First-principles data

| compound | space group | case | theory | result | expt. |
|---|---|---|---|---|---|
| NbTaN2 | No. 44 | - | DFT (PBE) | V/N 11 Å³/atom | - |
| TiSSe | No. 156 | - | PBE+D3(BJ) | electronic DOS in a window of about ±0.2 eV centered on the Fermi energy 0.250 states/eV per atom; Fermi-surface average of vF 3.651 10⁵ m/s | - |
| InScN2 | No. 123 | -1% axial strain in the [001] direction | GW (G0W0 from PBE) | computed lowest direct bandgap 1.809 eV | - |
| AlAg | C2/m | - | DFT (PBEsol) | V/N 17 Å³/atom | AlAg (R-3m): volume = 17.18 Å³/atom (diffraction) |